Within GFN1-xTB (tight binding), nevskite (bismuth monoselenide) (+0.5% biaxial strain parallel to (0001)) is found to have an average volume per atom of 26.8 Å^3/atom. In experiments on unstrained BiSe (Fm-3m), the volume is 26.87 Å³/atom (diffraction).

Al2PAs (P3m1) was studied in MS2, where its average volume per atom equals 21.7 Å^3/atom.

Within PBEsol, WTaN2 (Pmm2) (+1% biaxial strain parallel to (010)) is found to have an average volume per atom of 10.5 Å^3/atom.

ordered NbMoS2.5Se1.5 (P3m1) (+0.8% biaxial strain parallel to (0001)) was studied in r2SCAN+D3(BJ), where its cell length a equals 3.318 Å, its c-axis lattice parameter equals 24.95 Å, its crystal density equals 5.410 g cm⁻³, its average nearest-neighbour interatomic distance equals 2.485 Å, its shortest center-to-vertex distance in the S coordination polyhedron equals 2.438 Å and its maximum first-shell S–neighbour separation r_max equals 2.450 Å.

Within PBE+rVV10L, PtHfS4 (P2/m) (remark: doubtful: it includes the strain energy of another functional's geometry) is found to have a formation energy per atom of -0.95 eV atom⁻¹.

Sn6SiC5 (Cm) (under an applied pressure of 4 GPa) was studied in r2SCAN, where its average volume per atom equals 16.7 Å^3/atom.

Mo6W (Fmmm) (-3% biaxial strain parallel to (010)) was studied in WC, where its DOS within ~0.2 eV of E_F equals 0.575 states/eV per atom.

PNbS4 (I-4) (-1% biaxial strain parallel to (001)) was studied in PBE, where its softest optical mode frequency at q = 0 (negative if unstable) equals 96.36 cm-1.

LaTeCl (P4/nmm) (-3.6% [110] uniaxial strain, lateral dimensions fixed) was studied in PBEsol, where its E_strain equals 15.20 meV atom⁻¹ and its uniaxial stress (+ tensile, − compressive) equals -5.136 GPa.

1T-HfSe2 (P-3m1) (-0.5% uniaxial strain along [11-20]) was studied in LDA (remark: without LO-TO splitting), where its top zone-centre optical mode equals 220 cm-1.

Pb3Si4C5Ge2 (Cm) was studied in MACE-MPA-0 (machine-learned potential), where its formation energy per atom equals 0.42 eV atom⁻¹.

Si2GeO6 (C222) was studied in GLLB-SC, where its conduction-band effective mass equals 0.60 m_0.

δ-molybdenum mononitride (P6_3mc) was studied in PBEsol, where its cell length a equals 5.680 Å, its c-axis lattice parameter equals 5.616 Å, its crystal density equals 9.310 g cm⁻³, its average nearest-neighbour interatomic distance equals 2.130 Å, its shortest center-to-vertex distance in the Mo coordination polyhedron equals 2.116 Å and its maximum first-shell Mo–neighbour separation r_max equals 2.201 Å. As measured, MoN (P63mc) has a = 5.725, c = 5.608 Å (hexagonal, N superlattice). As measured, MoN (phase not stated) has a density of 9180 kg/m³.

Within GW (G0W0@PBE), ordered Sc0.25Ga0.25Al0.5N (P-42m) is found to have a calculated band-gap energy of 4.20 eV.

Within AM05, CsPbI3 (caesium lead iodide) (I4/mcm) (+2.4% uniaxial deformation along [100]) is found to have a conduction-band effective mass of 0.18 m_0.

siderite (ferrous carbonate) was studied in PBEsol, where its cell length a equals 4.675 Å, its c-axis lattice parameter equals 14.89 Å, its crystal density equals 4.096 g cm⁻³, its average nearest-neighbour interatomic distance equals 1.457 Å, its shortest center-to-vertex distance in the Fe coordination polyhedron equals 2.110 Å and its maximum first-shell Fe–neighbour separation r_max equals 2.110 Å. Experimentally, it has a = 4.72, c = 15.46 Å (siderite, about 95% FeCO3) and a density of 3.944 g/cm³.